DFT results

We ran optB86b-vdW+U on Pb₂FeTaO₆ (#225) (spins ferromagnetic) and found that its magnetic moment per atom is 0.50 Bohr magnetons per atom. We ran LDA (VWN) on PrLaAl₂Si₂ (#44) and found that its magnetic moment per atom is 0.38 Bohr magnetons per atom. We ran r2SCAN on Fe₂OSe (#166) (remark: not the ground state) and found that its magnetic moment per atom is 1.85 Bohr magnetons per atom. When VPd3 (I4/mmm) (on the lattice of MnPd3) is calculated with WC, the magnetic moment per atom is 0.25 Bohr magnetons per atom. When Co₃B (#164) is calculated with PBEsol, the magnetic moment per atom is 0.74 Bohr magnetons per atom. Experimentally, Co3B (Fe3C type, Pnma) has a saturation moment per atom of 0.84 μB (bulk magnetic measurements). When CsCuMnF₅ (#74) is calculated with PBE+U, the magnetic moment per atom is 0.50 Bohr magnetons per atom. We ran PBE on SrLa₃Co₄P₄ (#99) and found that its magnetic moment per atom is 0.22 Bohr magnetons per atom. When LaFeAl₂O₆ (#121) is calculated with WC (remark: not the ground state), the magnetic moment per atom is 0.50 Bohr magnetons per atom. We ran LDA (VWN) on hexagonal Gd2O3 (P-3m1) (+1% biaxial strain in the (0001) plane, other dimensions held) and found that its magnetic moment per atom is 2.80 Bohr magnetons per atom. We ran AM05 on RuCo (#6) and found that its magnetic moment per atom is 0.42 Bohr magnetons per atom. When CoNiO₂ (#166) (+2.4% biaxial strain in the (11-20) plane) is calculated with PBEsol, the magnetic moment per atom is 0.25 Bohr magnetons per atom. When HfVS₄ (#187) (spins alternating (0001) planes) is calculated with vdW-DF-C09, the magnetic moment per atom is 0.00 Bohr magnetons per atom. We ran PBE on Fe₂CoNi (#8) (at 10 GPa) and found that its magnetic moment per atom is 1.81 Bohr magnetons per atom. We ran PBE on cubic SrRuO₃ (#221) and found that its magnetic moment per atom is 0.30 Bohr magnetons per atom. In the lab, SrRuO3 (orthorhombic distorted perovskite (GdFeO3 type), Pnma) shows a saturation moment per atom of 0.28 μB (high-field magnetization). When cubic BaFeO₃ is calculated with LDA, the magnetic moment per atom is 0.69 Bohr magnetons per atom. Experimentally, it has a saturation moment per atom of 0.7 μB (cubic perovskite, powder, in a saturating field, magnetisation). We ran PBEsol on PbFe₂TiO₆ (#146) (+0.5% biaxial strain in the (0001) plane) and found that its magnetic moment per atom is 0.00 Bohr magnetons per atom. We ran SCAN on L12 Pt₃Fe (remark: not the ground state) and found that its magnetic moment per atom is 1.17 Bohr magnetons per atom. Experimentally, Fe0.25Pt0.75 (alloy, Fm-3m) has a saturation moment per atom of 0.94 μB (4.2 K, magnetization). When Hf₂CoCu (#123) (on the lattice of Ti2CoCu) is calculated with AM05, the magnetic moment per atom is 0.00 Bohr magnetons per atom. We ran r²SCAN+rVV10 on Zr₄Cr₃N₇ (#12) and found that its magnetic moment per atom is 0.57 Bohr magnetons per atom. We ran PBEsol on RuCoPtNi (#47) and found that its magnetic moment per atom is 0.80 Bohr magnetons per atom. We ran LDA on K6IrCrF12 (R-3m) (at 4 GPa) and found that its magnetic moment per atom is 0.15 Bohr magnetons per atom. We ran PW91 on MgCdCuO₃ (#156) and found that its magnetic moment per atom is 0.00 Bohr magnetons per atom. We ran PBE on a sheet of FeBr2 (on the lattice of FeCl2) and found that its magnetic moment per atom is 1.33 Bohr magnetons per atom. We ran LDA on Fe₄Co (#69) and found that its magnetic moment per atom is 2.14 Bohr magnetons per atom.